First-principles data

According to WC, In5P4As [Cm] (remark: doubtful: the gap is so narrow that the bands may be inverted) has a directional harmonic mean hole mass ⟨1/m_h*⟩⁻¹ of 0.064 m_0. At the r2SCAN level, Ir2RhCoAl4 [P4/mmm] shows an average DOS within approximately ±0.2 eV of the Fermi level of 0.180 states/eV per atom, a spin polarisation near the Fermi level of 34.35 % and a maximum atom-resolved spin moment of 0.941 μB. At the PBEsol level, an ultrathin sheet of ZrTi2SnS8 (+4% biaxial strain in its plane) shows an average nearest-neighbour interatomic distance of 2.459 Å, a thickness between the outermost atoms of 3.045 Å, a minimum first-shell coordination distance d_min of Ti of 2.349 Å and a d_max from Ti to its first coordination shell of 2.582 Å. Measurements on Hf2SSe3 (alloy, P-3m1) find a band gap of 1.35 eV (300 K, optical absorption edge). At the GW (G0W0 from PBE) level, Hf2SSe3 [P3m1] shows a theoretical VBM–CBM gap of 0.97 eV.